B3LYP predicts that CdZn3S4 (Amm2) has a calculated energy band gap of 3.1 eV. In experiments on Cd0.25Zn0.75S (alloy, P63mc), the band gap is 3.2 eV (film, optical absorption). PET-MAD-S 1.6 (machine-learned potential) gives MgAl2Se4 (I-4) (remark: without LO-TO splitting) an ω<sub>max</sub>(Γ) of 378 1/cm. r2SCAN meta-GGA gives AlB<sub>2</sub>N<sub>3</sub> (P3m1) (+1% biaxial strain in the (11-20) plane) an a of 2.770 Å, a unit-cell edge length c of 6.830 Å, a calculated density of 3.340 g cm⁻³, a nearest-neighbor distance averaged over all atoms of 1.601 Å, a minimum first-shell distance around B of 1.533 Å and a longest center-to-vertex distance in the B coordination polyhedron of 1.704 Å. r²SCAN+rVV10 predicts that Li2MoBr6 (R-3) has a calculated energy band gap of 0.0 eV. PBEsol+U predicts that CrAu<sub>2</sub>O<sub>2</sub> (P-3m1) (on the lattice of Ag2CrO2) has a calculated energy band gap of 0.0 eV. DFT (PBEsol) gives AgSr<sub>2</sub>LiSb<sub>2</sub> (P-6m2) a Debye temperature from elastic constants of 259.6 K. DFT-LDA predicts that Ag2CdVTe4 (#121) has a magnetic moment per atom of 0.1 μ_B/atom. DFT (PBEsol) gives Sc6Sn2C (Fm-3m) (on the lattice of Sc6Sn2O) an average DOS within approximately ±0.2 eV of the Fermi level of 0.978 states/eV per atom. DFT (PBEsol) predicts that SnMoS<sub>4</sub> (I-4) (remark: doubtful: the gap is so narrow that the bands may be inverted) has a hole effective mass (harmonic mean over directions) of 0.293 m₀. r2SCAN meta-GGA gives CuNi<sub>2</sub>Ta (P4/mmm) a formation enthalpy of -0.1 eV atom⁻¹. HSE06 hybrid DFT predicts that AlCuMg (P-62m) has a minimum optical phonon frequency ω<sub>min</sub> at the Γ point (imaginary modes negative) of 108.1 1/cm. r2SCAN meta-GGA predicts that Al<sub>2</sub>CuTi<sub>2</sub> (I4mm) has an average DOS within approximately ±0.4 eV of the Fermi level of 0.649 states/eV per atom and a maximum zone-centre vibrational frequency of the computational cell of 347.4 1/cm. DFT (PBEsol) gives GaNbTi<sub>2</sub> (Fm-3m) a formation enthalpy of -0.3 eV atom⁻¹. B3PW91 predicts that mercury telluride (HgTe) (F-43m) (-1% uniaxial strain along [110]) has a tension-positive uniaxial stress of -0.384 GPa. PET-OMat-S (machine-learned potential) predicts that Cd3Zn2Se2Te3 (Imm2) (+2% biaxial strain in the (010) plane, other dimensions held) (remark: without LO-TO splitting) has an ω<sub>max</sub>(Γ) of 181 1/cm. r²SCAN+SOC gives SnGaAuS<sub>4</sub> (I-4) an average electron effective mass of 0.20 m₀. DFT (PBEsol) gives L10 MnPd (P4/mmm) (+0.5% biaxial strain in the (001) plane) a volume per atom of 14 Å³/atom. In experiments on unstrained MnPd (P4/mmm), the volume is 14.84 Å³/atom (diffraction). DFT (PBEsol) predicts that CuZnV<sub>2</sub> (P4mm) has a formation enthalpy of 0.1 eV atom⁻¹. PET-OMAD-S (machine-learned potential) gives SnGe<sub>2</sub>Si<sub>2</sub>C (P1) a volume per atom of 19 Å³/atom. QSGW predicts that BaSbO3 (R-3) (on the lattice of BaBiO3) has a calculated energy band gap of 2.4 eV. In the lab, unstrained BaSbO3 (breathing-distorted cubic perovskite, Fm-3m) shows a smallest direct gap of 2.54 eV (powder, 300 K, diffuse reflectance spectroscopy). DFT (PBEsol) predicts that Al<sub>3</sub>InPSb<sub>3</sub> (R3m) has a volume per atom of 28 Å³/atom. DFT (PBEsol) predicts that PbCdCu2S2Se2 (C2) (applied [010]–[100] shear of +2.4%) has an average DOS within approximately ±0.2 eV of the Fermi level of 0.264 states/eV per atom, an E<sub>strain</sub> of 1.104 meV per atom and a shear stress of 0.640 GPa. HISS predicts that AgZn (R-3m) has an average DOS within approximately ±0.2 eV of the Fermi level of 0.229 states/eV per atom and an average Fermi velocity of 14.34 10⁵ m/s. HSE06 hybrid DFT predicts that AlInYLa (F-43m) has a minimum optical phonon frequency ω<sub>min</sub> at the Γ point (imaginary modes negative) of 126.8 1/cm. DFT (PBEsol) gives Bi<sub>2</sub>SrS<sub>4</sub> (Cmcm) (remark: without LO-TO splitting) an ω<sub>max</sub>(Γ) of 294 1/cm. PET-OMat-S (machine-learned potential) predicts that ZrNa<sub>2</sub>Li<sub>2</sub>S<sub>3</sub>Se (P1) has a polycrystalline shear modulus in the Voigt-Reuss-Hill approximation of 8.34 GPa, a polycrystalline Young's modulus (Hill) of 20.35 GPa, a VRH Poisson's ratio of 0.220, a longitudinal sound velocity v<sub>l</sub> (polycrystalline) of 3.242 km/s, a polycrystalline transverse sound velocity of 1.943 km/s and a Debye temperature from elastic constants of 212.7 K. HISS+SOC gives BaCa3SbTe2Cl (Immm) (remark: doubtful: it includes the strain energy of another functional's geometry) a ΔH<sub>mix</sub> relative to Ba<sub>4</sub>SbTe<sub>2</sub>Cl (I4/mmm) and Ca<sub>4</sub>SbTe<sub>2</sub>Cl (I4/mmm) of 30.36 meV per atom. PET-OMat-S (machine-learned potential) gives Al<sub>4</sub>NP<sub>2</sub>Sb (P3m1) a polycrystalline shear modulus in the Voigt-Reuss-Hill approximation of 24.43 GPa, a polycrystalline Young's modulus (Hill) of 66.36 GPa, a single-crystal elastic constant C11 of 97.47 GPa, a single-crystal elastic constant C12 of 69.50 GPa, a single-crystal elastic constant C13 of 53.27 GPa and a single-crystal elastic constant C33 of 165.1 GPa. DFT-LDA gives In4As3Sb (Pmm2) a minimum optical phonon frequency ω<sub>min</sub> at the Γ point (imaginary modes negative) of 40.45 1/cm. PET-OMat-S (machine-learned potential) predicts that NbTa<sub>5</sub>S<sub>6</sub> (P-31m) has a polycrystalline shear modulus in the Voigt-Reuss-Hill approximation of 105.3 GPa, a polycrystalline Young's modulus (Hill) of 267.0 GPa, a maximum zone-centre vibrational frequency of the computational cell of 394.2 1/cm, a ΔH<sub>mix</sub> relative to NbS (P63/mmc) and TaS (P63/mmc) of -0.504 meV per atom, a VRH Poisson's ratio of 0.268 and a longitudinal sound velocity v<sub>l</sub> (polycrystalline) of 5.576 km/s. OFR2 predicts that L12 TiIr3 (Pm-3m) (at 5 GPa) has a volume per atom of 14 Å³/atom. Measurements on TiIr3 (Pm-3m) at ambient pressure find a volume of 14.36 Å³/atom (diffraction). DFT (PBEsol) gives Zr<sub>2</sub>MgN (R-3m) a formation enthalpy of -1.0 eV atom⁻¹.